DFT results

| crystal | space group | case | method | remark | result | measured |
|---|---|---|---|---|---|---|
| Li<sub>2</sub>Cs<sub>2</sub>SSe | P4mm, tetragonal | - | HSE06 | - | calculated band gap 3.42 eV | - |
| potassium gold cadmium sulfide (KAuCdS<sub>2</sub>) | P2/c, monoclinic | - | MACE-MPA-0 (machine-learned potential) | doubtful: it relaxed to a cell whose proportions differ from the given one's by over 8% | formation energy per atom -0.71 eV/atom | - |
| wurtzite zinc monoxide | P6<sub>3</sub>mc, hexagonal | - | PBEsol | - | volume per atom 11.9 A^3/atom | volume 11.90 Å³/atom (293 K, diffraction) |
| copper telluride (Cu<sub>3</sub>Te<sub>2</sub>) | P-3m1, trigonal | - | HISS | - | calculated band gap 0.00 eV | - |
| indium metal | Cmcm, orthorhombic | - | MS2 | - | calculated band gap 0.00 eV | In (I4/mmm): band gap 0 eV (a metal, no gap) |
| Cu4Al3 | Immm | - | r²SCAN | - | D(E) averaged from about 0.2 eV below to about 0.2 eV above E<sub>F</sub> 0.181 states/eV per atom | - |
| discandium carbide | I4<sub>1</sub>/amd, tetragonal | keeping the Sc<sub>2</sub>O lattice | r²SCAN | - | mean nearest-neighbour distance 2.190 Å; average nearest-neighbor distance at the 6-coordinate C site 2.222 Å | - |
| Cu2O | Pn-3m | +3% biaxial strain in the (110) plane | r²SCAN | - | volume per atom 12.8 A^3/atom | unstrained Cu2O (Pn-3m): volume 12.97 Å³/atom (diffraction) |